Calculated properties

CSi₉ in R3m
functional: GGA-PBEsol
density of electronic states g(E) within roughly 0.2 eV on either side of the Fermi level: 0.081 states/eV per atom
G_Hill: 58.19 GPa
E_VRH: 146.0 GPa
elastic stiffness constant C11: 167.3 GPa
elastic stiffness constant C12: 61.10 GPa
elastic stiffness constant C13: 52.93 GPa

Tl2ICl in Amm2, -1% biaxial strain in the (001) plane
functional: rVV10
lattice constant a: 4.990 angstrom
unit-cell parameter b: 4.494 angstrom
c: 12.58 angstrom
D_calc: 6.724 g/cm^3
average nearest-neighbor distance ⟨d_NN⟩: 3.169 angstrom
d_min(Tl–first shell): 3.042 angstrom

NaMoIn₂F₆ in Fm3̄m
functional: GW (G₀W₀@HSE06)
calculated E_g: 3.69 eV

WRu₃ in Pm3̄m
functional: GGA-PBEsol
atomic volume: 13.9 Å3/atom

Lu2O3 in Pnma
functional: GGA-PBEsol
static dielectric constant ε_0: 24.5
measured: Lu2O3 (cubic, Ia-3): static permittivity 12.5 (bulk value)

Sc2InN3 in P-3m1, at 4 GPa
functional: r2SCAN0
atomic volume: 11.5 Å3/atom

LiNi₂AsP in Cmcm
functional: SOGGA11
atomic volume: 14.4 Å3/atom

Ga₂Sb in P6₃/mmc, +1.2% [0001] uniaxial strain
functional: optB86b-vdW
atomic volume: 22.3 Å3/atom

TaNb6Pd in Pm-3
functional: MACE-MPA-0 (machine-learned potential)
B_0: 173 GPa

Sn3TeS2Se3 in P3m1
functional: r2SCAN+rVV10
remark: without LO-TO splitting
highest optical phonon frequency at Γ: 322 1/cm

9R-BaRuO₃, +1.6% [0001] uniaxial strain
functional: GGA-PBEsol
remark: without LO-TO splitting
highest optical phonon frequency at Γ: 651 1/cm
measured: unstrained BaRuO3 (9-layer polytype, R-3m): highest zone-centre phonon 625 cm⁻¹ (single crystal, 300 K, Raman scattering)

Mg₂HgZnTeSe₃ in Pmm2
functional: r²SCAN
average distance from Se to its 4 nearest neighbors: 2.597 angstrom

La₂AsTe in P4/mmm
functional: PET-OMat-S (machine-learned potential)
atomic volume: 31.8 Å3/atom

RbSrIrH₆ in F4̄3m
functional: GGA-PBEsol
calculated E_g: 3.02 eV

ZrTiPt2Si2 in P-4m2, -2.4% biaxial strain in the (100) plane
functional: r²SCAN
strain energy: 20.72 meV/atom
average in-plane stress (σ_xx + σ_yy)/2 (tensile > 0): -8.009 GPa

MoWN2 in P-6m2
functional: GGA-PBEsol
calculated E_g: 0.00 eV

Fr₂CuAgSO₃ in Cm
functional: PET-MAD-S 1.6 (machine-learned potential)
atomic volume: 27.8 Å3/atom

Cs₅CuSbAs in R3m
functional: LDA
formation energy from the elements: -0.37 eV atom⁻¹

Li₄AgAu₃Se₄ in C2/m
functional: GGA-PBEsol
D_calc: 6.815 g/cm^3
average nearest-neighbor distance ⟨d_NN⟩: 2.469 angstrom
lattice constant a: 12.42 angstrom
unit-cell parameter b: 7.291 angstrom
c: 6.474 angstrom
conventional unit-cell parameter β: 120.0 deg

In₂Ga₂PSb₃ in Cm, at p = 4.5 GPa
functional: GGA-PBEsol
remark: without LO-TO splitting
highest optical phonon frequency at Γ: 364 1/cm

ScAgSn₂ in P4/mmm
functional: HSE
density of electronic states g(E) within roughly 0.2 eV on either side of the Fermi level: 0.356 states/eV per atom

TiAl in Fd3̄m
functional: HSE12
density of electronic states g(E) within roughly 0.2 eV on either side of the Fermi level: 0.487 states/eV per atom
spin polarisation in the vicinity of the Fermi level: -44.80 %
highest spin magnetic moment among all atomic sites: 1.567 μB

Ti2Al in P63/mmc, on the lattice of Ti2Sn
functional: LDA
density of electronic states g(E) within roughly 0.2 eV on either side of the Fermi level: 1.282 states/eV per atom

Hf3ScTi4P4 in I4mm
functional: HSE
calculated E_g: 0.00 eV